{"compound": "LaMg3", "space_group": "Fm-3m, #225", "method": "r2SCAN", "cell volume per atom [Å^3/atom]": 26.4, "experimental value": "volume = 26.16 Å³/atom (diffraction)"}
{"compound": "FeIr2Ta", "space_group": "P4/mmm, #123", "method": "r2SCAN", "cell volume per atom [Å^3/atom]": 14.4}
{"compound": "K2NaInAs2", "space_group": "Ibam", "method": "r²SCAN+rVV10", "cell volume per atom [Å^3/atom]": 28.7, "experimental value": "volume = 29.26 Å³/atom (diffraction)"}
{"compound": "Al24FeGa7N32", "space_group": "Cm, #8", "method": "r2SCAN", "cell volume per atom [Å^3/atom]": 10.7}
{"compound": "HgTeO3", "space_group": "P-1", "method": "r²SCANh", "cell volume per atom [Å^3/atom]": 15.8}
{"compound": "Nb5O9Sr2", "space_group": "P4/mmm, #123", "method": "r²SCAN+rVV10", "cell volume per atom [Å^3/atom]": 12.9, "experimental value": "volume = 12.91 Å³/atom (293 K, diffraction)"}
{"compound": "NiO4S", "space_group": "Cmcm, #63", "method": "r2SCAN", "cell volume per atom [Å^3/atom]": 10.6, "experimental value": "volume = 10.68 Å³/atom (diffraction)"}
{"compound": "CuZn2GaTe4", "space_group": "I-42m", "method": "r2SCAN", "cell volume per atom [Å^3/atom]": 27.9}